{"formula": "alpha-BeCl2", "lab value": "a = 5.285, b = 9.807, c = 5.227 Å (diffraction, on the paper's own axes)", "xc": "optB86b-vdW", "a-axis lattice constant [angstrom]": 5.147, "unit cell dimension b [angstrom]": 9.725, "lattice constant c [angstrom]": 5.217}
{"formula": "β-SrCN2", "lab value": "SrCN2 (phase not stated): formation enthalpy = -72.5 kcal/mol (298 K)", "xc": "r²SCAN", "enthalpy of formation [eV/atom]": -0.98}